Calculated properties

| Crystal | Space group | Case | experiment | Method | Result |
|---|---|---|---|---|---|
| Ag$_{2}$CuAl$_{2}$ | R$\bar{3}$m | - | - | DFT-r2SCAN | cell volume per atom 15.4 Å^3/atom |
| Zr$_{2}$O | P4$_{2}$/mnm | - | - | DFT (LDA) | density of states within about 0.2 eV of the Fermi energy 0.528 states/eV per atom |
| Ti$_{6}$Ni$_{2}$N | C2/m | - | - | OFR2 | density of states within about 0.2 eV of the Fermi energy 0.840 states/eV per atom |
| Tl2Te3 | C2/c | (010) surface, 12.9 Å film | bulk Tl2Te3 (C2/c): band gap 0.68 eV | DFT-PBEsol | calculated smallest valence-to-conduction band gap at the same k-point 0.575 eV |
| BaNiGe | Pnma | (100) surface, 5.9 Å thick layer | - | DFT-PBEsol | work function Φ 1.79 eV |
| ZrTi$_{5}$Ga$_{2}$C$_{2}$ | Amm2 | - | - | SevenNet-l3i5 (machine-learned potential) | E$_{f}$ -0.69 eV atom⁻¹ |
| BaSrAg$_{2}$Zn$_{2}$ | P$\bar{3}$m1 | neutral Zn-site vacancy, 24-atom supercell | - | DFT-r2SCAN | density of states within about 0.4 eV of the Fermi energy 0.624 states/eV per atom |
| TiTa$_{2}$WN$_{4}$ | P3m1 | (11$\bar{2}$0) surface, 5.8 Å thick layer | - | DFT-r2SCAN | work function Φ 4.42 eV |
| diamond cubic tin | - | Nb at a substitutional site, 1/32 substitution | - | DFT-HSE06 | density of states within about 0.4 eV of the Fermi energy 0.209 states/eV per atom |
| La2Pt6Ga | C2/m | - | - | DFT-HSE06 | calculated energy gap 0.00 eV |
| Cu | Fm-3m | V substituting for Cu, 3.7% V | - | DFT-r2SCAN | unit-cell parameter a 3.592 Å; mean distance between the dopant and its 12 nearest neighbours 2.559 Å; volumetric strain based on volume per atom 1.430 % |
| LaRhAsF | P4/nmm | (101) surface, 10.9 Å film | - | r2SCAN+SOC | surface energy σ 1.09 J/m2 |